| Compound | Symmetry | System | Theory | Result | experimental value |
|---|---|---|---|---|---|
| La2O2(O2) | C2/m | (001) surface | DFT (r2SCAN) | surface energy 0.83 J/m^2 | - |
| KPtBi | I4/mmm, #139 | - | r2SCAN+rVV10 | ρ 8.56 g/cm³; signed distance to the hull of all other phases (positive above) 128 meV per atom; atomisation energy per atom 3.46 eV per atom; DOS at the Fermi level 0.80 per eV per atom | - |
| Sr10CoFe4Mo5O30 | P-1, #2 | - | r2SCAN+U | ρ 5.64 g/cm³; signed distance to the hull of all other phases (positive above) 12 meV per atom | - |
| TaNiPd2 | I4/mmm, #139 | - | DFT (r2SCAN) | magnetic moment per atom 0.00 Bohr magnetons per atom | - |
| HfTiMoO7 | P2_1/m, #11 | - | r2SCAN+rVV10 | atomic volume 11.6 Å³ per atom | - |
| LiPt4CuZnAl | P4/mmm, #123 | (1 1 2) surface plane | DFT (PBEsol) | surface energy 1.62 J/m^2 | - |
| TmCuO2 | R-3m | - | DFT (r2SCAN) | K0 139 GPa | - |
| Nb5Si3 | I4/mcm, #140 | (1 0 2) surface plane | DFT (r2SCAN) | E_vac − EF 4.14 eV | - |
| Y2C | R-3m | (0001) surface | DFT (PBEsol) | E_vac − EF 3.81 eV | Y2C (R-3m): work function = 2.9 eV (polycrystal, photoelectron spectroscopy) |
| ZrNbN2 | P4/nmm, #129 | - | DFT (r2SCAN) | atomic volume 11.4 Å³ per atom | - |
| Sb7Te | R3m, #160 | (0001) surface plane | r2SCAN+rVV10 | surface energy 0.22 J/m^2 | - |
| NaGdAg8Cd2Sn4Se8S8 | C2, #5 | - | r2SCAN+rVV10 | atomic volume 25.4 Å³ per atom | - |